Calculated properties

UFe2P2 [No. 139]; DFT (r2SCAN) (remark: doubtful); magnetic moment per atom: 0.23 μB/atom
MnFe2Co3 [P4/mmm], (101) surface, 10.7 Å film; hybrid DFT (HSE06); magnetic moment per atom: 2.55 μB/atom
scheelite-type EuMoO4, (001) surface, 11.5 Å film; hybrid DFT (HSE06); magnetic moment per atom: 1.17 μB/atom
Mo3MnAl2C2 [No. 156], (11-20) surface, 4.4 Å film; HISS; magnetic moment per atom: 0.45 μB/atom
Mn2Zn5 [No. 15], (110) surface, 8.6 Å film; HISS (remark: not the ground state); magnetic moment per atom: 1.25 μB/atom
CsNdS2 [No. 166]; HLE17; magnetic moment per atom: 0.75 μB/atom
RuNi5 [Pmmn], (010) surface, 3.7 Å film; hybrid DFT (HSE06); magnetic moment per atom: 1.07 μB/atom
PtFeO2 [No. 166], (11-20) surface, 4.2 Å film; WC; magnetic moment per atom: 0.84 μB/atom
Sr2Ru3O8 [No. 12], (110) surface, 16.2 Å film; DFT (r2SCAN); magnetic moment per atom: 0.36 μB/atom
DyAg2In [Fm-3m]; DFT (r2SCAN); magnetic moment per atom: 1.21 μB/atom
PuTa2Rh9 [No. 164]; DFT (PBEsol); magnetic moment per atom: 0.26 μB/atom
PtNi2Cu3 [No. 8], (010) surface, 3.9 Å film; DFT (r2SCAN) (remark: doubtful); magnetic moment per atom: 0.32 μB/atom
rock-salt PuSb; hybrid DFT (HSE06); magnetic moment per atom: 2.53 μB/atom; vs lab value: net moment = 0.335 μB/atom (by magnetisation measurements)
RuFeAl2 [No. 225], (110) surface, 4.1 Å film; DFT (r2SCAN); magnetic moment per atom: 0.87 μB/atom
CuZn2P2O8 [No. 2], (001) surface, 6.1 Å film; BEEF-vdW; magnetic moment per atom: 0.08 μB/atom
Hf3VS2Se6 [No. 8], nanosheet, 1 layer; rVV10; magnetic moment per atom: 0.10 μB/atom